RhCo in P-3m1, No. 164 was studied in PBE, where its unit cell dimension a equals 2.642 Å, its cell parameter along the c axis equals 12.64 Å, its D_calc equals 10.55 g cm⁻³, its ⟨d_NN⟩ equals 2.546 Å and its minimum distance from Rh to any other atom equals 2.600 Å.
Within PBEsol, ordered W0.5Mo0.5N in P-3m1, No. 164 is found to have a unit cell dimension a of 2.827 Å, a cell parameter along the c axis of 5.696 Å, a D_calc of 12.96 g cm⁻³, a ⟨d_NN⟩ of 2.165 Å, a minimum first-shell coordination distance d_min of W of 2.163 Å and a maximum first-shell W–neighbour separation r_max of 2.163 Å.
YSc2In2N5 in R-3m, No. 166 was studied in PBEsol, where its unit cell dimension a equals 3.295 Å, its cell parameter along the c axis equals 39.32 Å, its D_calc equals 6.449 g cm⁻³ and its ⟨d_NN⟩ equals 2.297 Å.
Within r²SCAN+D3(BJ), HfSnSe2Te2 in Pm (-2.4% biaxial strain in the (100) plane) is found to have a unit cell dimension a of 6.724 Å, a b of 3.739 Å, a cell parameter along the c axis of 6.817 Å, a D_calc of 6.883 g cm⁻³, a ⟨d_NN⟩ of 2.715 Å and a minimum first-shell coordination distance d_min of Te of 2.870 Å.
sodium metathioborate (NaBS2) in P21/c, No. 14 (ε_biax = +0.75% in the (001) plane) was studied in PBEsol, where its unit cell dimension a equals 7.286 Å, its b equals 5.499 Å, its cell parameter along the c axis equals 10.75 Å, its D_calc equals 1.622 g cm⁻³, its ⟨d_NN⟩ equals 2.043 Å and its minimum first-shell coordination distance d_min of B equals 1.785 Å.
Rb2Co4Zn2O7 in P42/mnm, No. 136 was studied in PBE+U, where its unit cell dimension a equals 11.01 Å and its cell parameter along the c axis equals 3.442 Å.
BN in F-43m (+1.5% biaxial strain in the (111) plane) was studied in PBEsol, where its unit cell dimension a equals 3.641 Å, its D_calc equals 3.417 g cm⁻³, its ⟨d_NN⟩ equals 1.560 Å, its minimum first-shell coordination distance d_min of N equals 1.560 Å, its maximum first-shell N–neighbour separation r_max equals 1.582 Å and its out-of-plane strain ε_⊥ for the (111) orientation equals -0.242 %. Experiment gives unstrained BN (cubic (cBN), F-43m) a density of 3.43 g/cm³ (293 K). Experiment gives unstrained BN (zincblende, F-43m) a = 3.616 Å (X-ray powder diffraction).
Within rev-vdW-DF2, CoI2 in P-3m1 is found to have a unit cell dimension a of 3.848 Å, a cell parameter along the c axis of 6.243 Å, a D_calc of 6.486 g cm⁻³, a ⟨d_NN⟩ of 2.652 Å, a minimum first-shell coordination distance d_min of Co of 2.652 Å and a maximum first-shell Co–neighbour separation r_max of 2.652 Å. In the lab, it shows a = 3.96 Å and a density of 5860 kg/m³ (298 K).
Within r2SCAN, ordered Sn0.25Ge0.25Si0.5O2 in Cmm2, No. 35 (ε_biax = -2% in the (001) plane) is found to have a unit cell dimension a of 6.001 Å, a b of 6.141 Å, a cell parameter along the c axis of 5.827 Å, a D_calc of 5.808 g cm⁻³, a ⟨d_NN⟩ of 1.807 Å and a minimum first-shell coordination distance d_min of O of 1.768 Å.
Nd2Fe14Ga3C2 in C2/m was studied in PBE, where its unit cell dimension a equals 9.787 Å, its b equals 8.719 Å, its cell parameter along the c axis equals 6.521 Å and its β angle of the conventional unit cell equals 98.20 degrees.
Within PBE, ordered ZrTaSi1.5Ge0.5 in Pm, No. 6 is found to have a unit cell dimension a of 4.847 Å, a b of 3.694 Å, a cell parameter along the c axis of 7.756 Å, a D_calc of 8.385 g cm⁻³, a ⟨d_NN⟩ of 2.651 Å and a β angle of the conventional unit cell of 90.20 degrees.
ZrSn3S8 in R-3m, No. 166 was studied in PBE, where its unit cell dimension a equals 7.470 Å, its cell parameter along the c axis equals 18.25 Å, its D_calc equals 3.976 g cm⁻³, its ⟨d_NN⟩ equals 2.600 Å, its minimum first-shell coordination distance d_min of S equals 2.598 Å and its maximum first-shell S–neighbour separation r_max equals 2.607 Å.
Chevrel-phase BaMo6S8 (ε_biax = -0.5% in the (0001) plane) was studied in r2SCAN, where its unit cell dimension a equals 9.321 Å, its cell parameter along the c axis equals 11.87 Å, its D_calc equals 5.408 g cm⁻³, its ⟨d_NN⟩ equals 2.456 Å, its minimum first-shell coordination distance d_min of Ba equals 3.000 Å and its maximum first-shell Ba–neighbour separation r_max equals 3.232 Å. Measurements on unstrained BaMo6S8 (R-3) find a = 9.277, c = 11.793 Å (177 K, diffraction).
Zr5Ge3 in P63/mcm, No. 193 (+3% [0001] uniaxial strain) was studied in PBEsol, where its unit cell dimension a equals 7.980 Å, its cell parameter along the c axis equals 5.718 Å, its D_calc equals 7.098 g cm⁻³, its ⟨d_NN⟩ equals 2.761 Å, its minimum first-shell coordination distance d_min of Ge equals 2.731 Å and its maximum first-shell Ge–neighbour separation r_max equals 3.363 Å. As measured, unstrained Zr5Ge3 (Mn5Si3 type, P63/mcm) has a density of 7.29 g/cm³ (x-ray density). As measured, unstrained Zr5Ge3 (hexagonal Mn5Si3-type, P63/mcm) has a = 8.049, c = 5.613 Å (powder, XRD Rietveld refinement).
Within LDA, CuAu-ordered GaP0.5As0.5 is found to have a unit cell dimension a of 3.884 Å, a cell parameter along the c axis of 5.494 Å, a D_calc of 4.916 g cm⁻³ and a ⟨d_NN⟩ of 2.365 Å.
Ti4H5 in P-42m, No. 111 (ε_biax = +1.5% in the (001) plane) was studied in PBE, where its unit cell dimension a equals 4.304 Å, its cell parameter along the c axis equals 4.472 Å, its D_calc equals 3.939 g cm⁻³, its ⟨d_NN⟩ equals 1.889 Å, its minimum first-shell coordination distance d_min of Ti equals 1.879 Å and its maximum first-shell Ti–neighbour separation r_max equals 1.932 Å.
Within PBEsol, KScTi2O6 in Pmm2 (at 5 GPa) is found to have a unit cell dimension a of 3.351 Å, a b of 7.425 Å, a cell parameter along the c axis of 4.740 Å, a D_calc of 3.883 g cm⁻³, a ⟨d_NN⟩ of 1.934 Å and a minimum first-shell coordination distance d_min of K of 2.506 Å.
Within r2SCAN, AgCuNiSn in R3m, No. 160 (20 GPa) is found to have a unit cell dimension a of 4.216 Å, a cell parameter along the c axis of 20.97 Å, a D_calc of 10.77 g cm⁻³, a ⟨d_NN⟩ of 2.486 Å, a minimum first-shell coordination distance d_min of Sn of 2.428 Å and a maximum first-shell Sn–neighbour separation r_max of 3.059 Å.
Within PBE, GeSi2O6 in C222 (-1.6% uniaxial strain along [100]) is found to have a unit cell dimension a of 5.085 Å, a b of 9.127 Å, a cell parameter along the c axis of 5.748 Å, a D_calc of 2.799 g cm⁻³, a ⟨d_NN⟩ of 1.635 Å and a minimum first-shell coordination distance d_min of Si of 1.617 Å.
ordered AlP0.5As0.5 in R3m, No. 160 (+1.5% [0001] uniaxial strain) was studied in PBE, where its unit cell dimension a equals 3.960 Å, its cell parameter along the c axis equals 19.75 Å, its D_calc equals 2.969 g cm⁻³, its ⟨d_NN⟩ equals 2.421 Å, its minimum first-shell coordination distance d_min of Al equals 2.405 Å and its maximum first-shell Al–neighbour separation r_max equals 2.499 Å.
Within r2SCAN, TiTaGeSi3 in C222 (-1.5% biaxial strain in the (010) plane) is found to have a unit cell dimension a of 4.776 Å, a b of 8.447 Å, a cell parameter along the c axis of 8.500 Å, a D_calc of 7.471 g cm⁻³, a ⟨d_NN⟩ of 2.500 Å and a minimum first-shell coordination distance d_min of Ti of 2.531 Å.
Within PBEsol, YGaAl4N6 in Cm, No. 8 is found to have a unit cell dimension a of 11.76 Å, a b of 3.225 Å, a cell parameter along the c axis of 7.606 Å, a D_calc of 4.148 g cm⁻³, a ⟨d_NN⟩ of 1.919 Å and a β angle of the conventional unit cell of 103.4 degrees.
ScPb2NbO6 in Pmm2, No. 25 (ε_biax = -4.5% in the (010) plane) was studied in PBE, where its unit cell dimension a equals 3.826 Å, its b equals 8.354 Å, its cell parameter along the c axis equals 4.283 Å, its D_calc equals 7.864 g cm⁻³, its ⟨d_NN⟩ equals 2.031 Å and its minimum first-shell coordination distance d_min of Sc equals 1.959 Å.
HfPtS2Te2 in Pm, No. 6 (ε_biax = -1% in the (001) plane) was studied in rev-vdW-DF2, where its unit cell dimension a equals 6.127 Å, its b equals 3.723 Å, its cell parameter along the c axis equals 6.261 Å, its D_calc equals 8.057 g cm⁻³, its ⟨d_NN⟩ equals 2.548 Å and its minimum first-shell coordination distance d_min of S equals 2.470 Å.